Q: What does PET-MAD-S 1.6 (machine-learned potential) give for ZnIn3PTe2Se2 (space group P1)?
A: The formation energy from the elements is -0.6 eV per atom.

Q: What does GGA-PBEsol give for LuY3B4 (space group Cm)?
A: The DOS within ~0.2 eV of EF is 0.640 states/eV per atom.

Q: What does DFT-LDA give for AgAuSc (space group P4/mmm)?
A: The volume is 17 Å³/atom.

Q: What does DFT-LDA give for SiBiSe3 (space group P-31m)?
A: The bulk modulus B is 30 GPa.

Q: What does GGA-PBEsol give for BaLi2Na2P2 (space group R-3m)?
A: The formation energy from the elements is -0.7 eV per atom.

Task: estimate the TPSS result for Cr3VMo2Nb2C4 (space group I4mm) (remark: doubtful: it includes the strain energy of another functional's geometry).
Answer: formation energy referenced to the P4mm phases of NbMoCr2C2 and NbMoV2C2 -13.97 meV atom⁻¹

Q: What does EAM (force field) give for Pt3Fe (space group P4/mmm)?
A: The volume is 14 Å³/atom.
Experiment gives Pt3Fe (Pm-3m) a volume of 14.42 Å³/atom (diffraction).

Task: estimate the HISS result for ZnEu (space group P4/mmm).
Answer: DOS within ~0.4 eV of EF 0.566 states/eV per atom and largest atomic spin magnetic moment 7.026 μB

Q: What does GGA-PBEsol give for CdZn7Te8 (space group P3m1)?
A: The θD^el is 211.6 K.

Q: What does PBEsol+DMFT give for TaVTi4Ga2 (space group I4/mmm) (+2% biaxial strain in the (001) plane, other dimensions held)?
A: The calculated VBM–CBM gap is 0.0 eV.

Task: estimate the HSE06+BSE result for BeMg2S3 (space group Cc) (+4.5% shear deformation between [010] and [001]).
Answer: refractive index n at 589 nm with electron-hole interaction 2.364

Q: What does r²SCAN give for Sn6SSe3Te2 (space group Pmm2)?
A: The formation energy from the elements is -0.3 eV per atom.

Q: What does r2SCAN+D3(BJ) give for Ag2Au2TeSe (space group Cmm2)?
A: The volume is 25 Å³/atom.

Task: estimate the GW (G₀W₀@r2SCAN) result for wurtzite InP (space group P6_3mc) (under biaxial strain of -4.5% in the (10-10) plane).
Answer: calculated VBM–CBM gap 1.4 eV
Experiment gives InP (P63mc) a band gap of 1.42 eV (nanostructure, 300 K, photoluminescence).

Task: estimate the DFT-LDA result for ZnPd5As (space group P4/mmm).
Answer: DOS within ~0.2 eV of EF 0.403 states/eV per atom

Q: What does r²SCAN give for CsYHgBr6 (space group P312)?
A: The volume is 42 Å³/atom.